First-principles data

Q: What does DFT (LDA) give for TaMo5 intermetallic in Cmmm?
A: The density of states N(E) averaged over approximately EF ± 0.2 eV is 0.523 states/eV per atom.

Task: estimate the DFT-r2SCAN result for ordered Sc0.5In0.5N in Pmn2_1.
Answer: V/N 15.1 Å^3/atom

Task: estimate the DFT-r2SCAN result for BaCuGa intermetallic in P-6m2.
Answer: V/N 26.7 Å^3/atom

Task: estimate the BEEF-vdW result for Ga2SeTeS in Cc.
Answer: hole effective mass mh* harmonically averaged over directions 0.989 m0 and formation energy referenced to the Imm2 phases of Ga2SeTe2 and Ga2SeS2 18.07 meV atom⁻¹

Q: What does DFT-PBEsol give for the potassium sodium thallium chloride KNa2TlCl4 in P2/m?
A: The bulk modulus B is 23 GPa.

Task: estimate the MACE-MPA-0 (machine-learned potential) result for CrCu5 intermetallic in P4/mmm (remark: not the ground state).
Answer: lowest ω_opt(Γ) (< 0 if imaginary) 78.49 cm-1

Task: estimate the MS-PBEl result for the magnesium yttrium lutetium oxide MgYLu2O in P4/mmm.
Answer: E_form -1.12 eV atom⁻¹

Task: estimate the PET-OMAD-S (machine-learned potential) result for Mg2NiCu intermetallic in Fm-3m.
Answer: arithmetic mean of the Voigt and Reuss shear moduli 33.51 GPa, Young's modulus E in the Hill approximation 88.60 GPa, C11 97.40 GPa, C12 75.78 GPa, C44 68.12 GPa and isotropic Poisson ratio (VRH) 0.322

Task: estimate the DFT-r2SCAN result for the calcium gold germanide CaAu2Ge2 in I4/mmm.
Answer: product of resistivity and electron mean free path along the c direction 10.69 10⁻¹⁶ Ω m²

Q: What does DFT (LDA) give for VNi3 intermetallic in I4/mmm (lattice parameters set to TaNi3 values) (remark: doubtful: the average over energy may be far from the value at the Fermi level itself, and can even change the other way)?
A: The density of states N(E) averaged over approximately EF ± 0.2 eV is 0.775 states/eV per atom.

Task: estimate the optB88-vdW result for LiCdPSe4 in I-4.
Answer: bulk modulus B 24 GPa

Q: What does DFT-r2SCAN give for In2Al2NP3 in Pmm2 (-3% uniaxial strain along [010])?
A: The calculated bandgap is 0.47 eV.

Task: estimate the DFT (LDA) result for CsK3Pb4O6 in R3.
Answer: conduction-band effective mass 0.44 m0

Task: estimate the MACE-MPA-0 (machine-learned potential) result for TaMo3 in Immm (+1.5% shear strain between [010] and [001]).
Answer: lowest ω_opt(Γ) (< 0 if imaginary) 154.8 cm-1

Task: estimate the DFT-r2SCAN result for W2AgRh intermetallic in Pmm2 (lattice parameters set to W2IrRh values).
Answer: λe-ph 0.502 and electronic MFP λe (T = 300 K) 5.209 nm

Experimentally, AlPO4 (phase not stated) has a formation enthalpy of -1733.8 kJ/mol (single crystal, 298 K).
Q: What does MACE-MPA-0 (machine-learned potential) give for AlPO4 in I-4?
A: The E_form is -2.84 eV atom⁻¹.

Task: estimate the DFT-HSE06 result for ordered Mg0.6Zn0.4O in C2/m (ε_biax = -0.75% in the (010) plane).
Answer: calculated direct gap Eg,dir 4.949 eV, E_strained − E_unstrained 1.264 meV atom⁻¹ and mean in-plane normal stress in the tension-positive convention -2.876 GPa

Task: estimate the DFT-PBEsol result for NaLi3O2 in Pn-3m.
Answer: maximum zone-centre vibrational frequency of the computational cell 574.8 cm-1, arithmetic mean of the Voigt and Reuss shear moduli 15.06 GPa, Young's modulus E in the Hill approximation 42.18 GPa and isotropic Poisson ratio (VRH) 0.401

Q: What does DFT-PBEsol give for InGaPAs in P3m1?
A: The Debye temperature from elastic constants is 307.2 K.

Q: What does MACE-MPA-0 (machine-learned potential) give for V3In intermetallic in Pm-3n (remark: doubtful: the cell is unstable against strain in DFT)?
A: The bulk modulus B is 150 GPa.

Q: What does mBEEF give for Cr2Zn intermetallic in I4/mmm (lattice parameters set to Cr2Al values)?
A: The calculated bandgap is 0.00 eV.

Task: estimate the DFT-r2SCAN result for In4NPAs2 in R3m.
Answer: unit-cell edge length a 4.090 Å, lattice parameter c 40.38 Å, density ρ 5.571 g/cc, average distance from each atom to its closest neighbor 2.441 Å, shortest bond length from P to its first coordination sphere 2.524 Å and first-shell P bond distance (max.) 2.562 Å

Task: estimate the r2SCAN+SOC result for the ruthenium palladium oxide RuPdO4 in Cmmm.
Answer: density of states N(E) averaged over approximately EF ± 0.4 eV 0.561 states/eV per atom

When CaSnN2 (R-3m) is measured, the band gap is 2.3 eV (UV-vis diffuse reflectance).
Task: estimate the DFT-PBEsol result for the calcium tin nitride CaSnN2 in I-42d.
Answer: calculated direct gap Eg,dir 1.283 eV